compound	symmetry	system	method	remark	result	measured
CsRbI2	R-3m	(11-20) surface, 13.5 Å film	PBE	-	surface energy 0.14 J/m2	-
ZnCd2S2Se	P3m1	indium on the zinc site, 1 out of 4	PET-OMat-S (machine-learned potential)	-	substitution energy 0.65 eV	-
CsYHgSe3	Cmcm	-	rev-vdW-DF2	-	theoretical smallest direct gap 1.433 eV	band gap = 2.54 eV (single crystal, (001) face, single-crystal optical absorption)
SnHfS4	P3m1	neutral sulfur-site vacancy (site 1 of 4), supercell size: 24 atoms	r2SCAN+D3(BJ)	-	theoretical widest gap near the Fermi level 0.849 eV; theoretical gap between filled and empty levels 0.849 eV	-
TaWS2Se2	P3m1	Sb substituting for Se (next to 3 W), 1 in 8	r2SCAN+rVV10	-	substitution energy 2.27 eV	-
2H-silicon carbide(10-10) slab	-	film thickness: 8.0 Å, termination: H	HSE06@PBE	-	ionization energy 5.57 eV	-
SnSi7C8	Pm	neutral silicon-site vacancy (site 4 of 7), vs. pure elements, 32 atoms/cell	r2SCAN	doubtful: it includes the strain energy of another functional's geometry	defect formation energy 7.29 eV	-
CoRh	P-6m2	-	PBEsol	-	mean Fermi velocity 3.296 10⁵ m/s; shear modulus (Hill average) 126.6 GPa; Young's modulus (Hill average) 323.8 GPa; elastic constant C11 441.6 GPa; elastic constant C12 168.0 GPa; elastic constant C13 133.5 GPa	-
zirconium ruthenium phosphide (ZrRuP)	Pnma	sulfur on the phosphorus site, 1 out of 8	PBEsol	-	lattice constant a 6.408 Å; lattice constant b 3.839 Å; lattice constant c 7.279 Å; mean distance from the doped site to its 9 nearest neighbours 2.591 Å; change in volume per atom -0.306 %	-
B3 aluminum phosphide(110) slab	-	thickness t = 11.7 Å	PET-OMat-S (machine-learned potential)	-	surface energy 0.89 J/m2	-
Li3Cl2I(100) slab	I4/mmm	thickness t = 11.6 Å	LAK	-	ionization energy 5.34 eV	-
theta-alumina	-	silicon on the aluminum site (6-fold site), 1 out of 12	PBEsol	-	lattice constant a 11.82 Å; lattice constant b 2.920 Å; lattice constant c 5.705 Å; mean distance from the doped site to its 6 nearest neighbours 1.846 Å; change in volume per atom 1.029 %	-